First-principles data

When monoclinic IrCu$_{2}$ [No. 12] is calculated with WC, the density of states within about 0.2 eV of the Fermi energy is 1.179 states/eV per atom.

When BaRh2Sn [R-3m] (+1.5% uniaxial strain along [0001]) is calculated with TM, the density of states within about 0.2 eV of the Fermi energy is 0.732 states/eV per atom and the average v$_{F}$ is 4.088 10⁵ m/s.

When ZrMoN [Pmn21] (on the lattice of TiMoN) is calculated with BEEF-vdW, the density of states within about 0.2 eV of the Fermi energy is 0.498 states/eV per atom.

When tetragonal CaPdAl$_{6}$ [No. 123] ((001) biaxial strain, ε = -1.6%) is calculated with SG4, the density of states within about 0.2 eV of the Fermi energy is 0.303 states/eV per atom and the average in-plane stress (tensile positive) is -1.615 GPa.

When Ru2RhNiAl4 [Pmm2] (-3% uniaxial strain along [100]) is calculated with r2SCAN meta-GGA (remark: doubtful: the average over energy may be far from the value at the Fermi level itself, and can even change the other way), the density of states within about 0.2 eV of the Fermi energy is 0.217 states/eV per atom.

We ran DFT (PBEsol) on orthorhombic Zn$_{2}$PbO$_{4}$ [No. 65] and found that its density of states within about 0.2 eV of the Fermi energy is 0.118 states/eV per atom.

When rhombohedral TiZrGeSe$_{6}$ [No. 146] is calculated with r²SCAN+rVV10, the density of states within about 0.2 eV of the Fermi energy is 0.248 states/eV per atom.

When HfNi6Ge [P-6m2] is calculated with DFT (PBEsol), the density of states within about 0.2 eV of the Fermi energy is 0.483 states/eV per atom, the VRH shear modulus G is 67.97 GPa, the Young's modulus E in the Hill approximation is 183.6 GPa, the elastic modulus C$_{11}$ is 309.4 GPa, the elastic modulus C$_{12}$ is 154.2 GPa and the elastic modulus C$_{13}$ is 142.7 GPa.

We ran vdW-DF-cx on tetragonal LiIn$_{2}$BiS$_{2}$ [No. 119] and found that its density of states within about 0.2 eV of the Fermi energy is 0.160 states/eV per atom.

We ran DFT (PBEsol) on tetragonal ScLa$_{2}$Zn$_{3}$ [No. 123] and found that its density of states within about 0.2 eV of the Fermi energy is 0.976 states/eV per atom, its VRH shear modulus G is 26.21 GPa, its Young's modulus E in the Hill approximation is 68.58 GPa, its elastic modulus C$_{11}$ is 74.04 GPa, its elastic modulus C$_{12}$ is 46.75 GPa and its elastic modulus C$_{13}$ is 53.34 GPa.

When tetragonal HfTaInAl [No. 99] is calculated with TM, the density of states within about 0.2 eV of the Fermi energy is 0.494 states/eV per atom.

We ran r²SCAN+SOC on La2MnCoSi6 [Amm2] (-1.5% biaxial strain in the (001) plane) and found that its density of states within about 0.2 eV of the Fermi energy is 0.407 states/eV per atom, its elastic strain energy is 5.283 meV per atom and its average in-plane stress (tensile positive) is -3.341 GPa.

We ran AM05 on cubic MgY$_{3}$C [No. 221] (uniaxially strained by +2% along [110]) and found that its density of states within about 0.2 eV of the Fermi energy is 1.361 states/eV per atom, its elastic strain energy is 2.353 meV per atom and its uniaxial tensile stress (negative in compression) is 1.774 GPa.

We ran HSE06 hybrid DFT on Fe2P-type Pd$_{2}$Ge (applied [0001]–[11-20] shear of +3.6%) and found that its density of states within about 0.2 eV of the Fermi energy is 0.188 states/eV per atom, its elastic strain energy is 5.471 meV per atom and its shear stress is 3.250 GPa.

When tetragonal Ir$_{5}$Al$_{4}$Ge [No. 123] is calculated with DFT (PBEsol) (remark: doubtful), the density of states within about 0.2 eV of the Fermi energy is 0.338 states/eV per atom.

When LaAg2Pt3 [Cmmm] is calculated with HSE06 hybrid DFT, the density of states within about 0.2 eV of the Fermi energy is 0.299 states/eV per atom.

When D022 NbPd$_{3}$ is calculated with r²SCAN-L, the density of states within about 0.2 eV of the Fermi energy is 0.507 states/eV per atom and the average v$_{F}$ is 4.393 10⁵ m/s.

When rhombohedral CoNi$_{3}$ [No. 166] is calculated with MS-PBEl, the density of states within about 0.2 eV of the Fermi energy is 0.990 states/eV per atom, the average v$_{F}$ is 3.674 10⁵ m/s, the spin polarization P close to the Fermi level is -69.52 % and the maximum site-projected spin moment is 1.816 μ_B. When CoNi3 (alloy, Fm-3m) is measured, the ordered moment is 1.9 μB (for Co, neutron diffuse scattering).

We ran vdW-DF-cx on NbAu4 [I4/m] (-2.4% uniaxial strain along [001]) and found that its density of states within about 0.2 eV of the Fermi energy is 1.014 states/eV per atom, its elastic strain energy is 2.469 meV per atom and its uniaxial tensile stress (negative in compression) is -1.212 GPa.

When orthorhombic Ti$_{3}$Mo$_{3}$Si$_{4}$ [No. 38] is calculated with DFT (PBEsol), the density of states within about 0.2 eV of the Fermi energy is 0.730 states/eV per atom, the VRH shear modulus G is 117.9 GPa, the Young's modulus E in the Hill approximation is 295.1 GPa, the Poisson's ratio ν$_{H}$ in the Hill approximation is 0.251, the polycrystalline P-wave velocity is 7.512 km s⁻¹ and the transverse elastic wave velocity in the polycrystal is 4.329 km s⁻¹.

We ran HSE06 hybrid DFT on orthorhombic Mo$_{2}$InSn$_{3}$ [No. 42] and found that its density of states within about 0.2 eV of the Fermi energy is 0.461 states/eV per atom.

When tetragonal NbRu$_{4}$Zn$_{2}$Ge [No. 123] is calculated with DFT (PBEsol), the density of states within about 0.2 eV of the Fermi energy is 0.800 states/eV per atom, the VRH shear modulus G is 99.75 GPa, the Young's modulus E in the Hill approximation is 262.8 GPa, the elastic modulus C$_{11}$ is 384.6 GPa, the elastic modulus C$_{12}$ is 136.9 GPa and the elastic modulus C$_{13}$ is 193.4 GPa.

We ran r2SCAN meta-GGA on ZrCu2Ni2Ga [Imm2] (-0.5% biaxial strain in the (001) plane) and found that its density of states within about 0.2 eV of the Fermi energy is 0.691 states/eV per atom, its elastic strain energy is 0.408 meV per atom and its average in-plane stress (tensile positive) is -0.979 GPa.

When tetragonal RuAl$_{5}$ [No. 123] is calculated with HSE06 hybrid DFT, the density of states within about 0.2 eV of the Fermi energy is 0.271 states/eV per atom.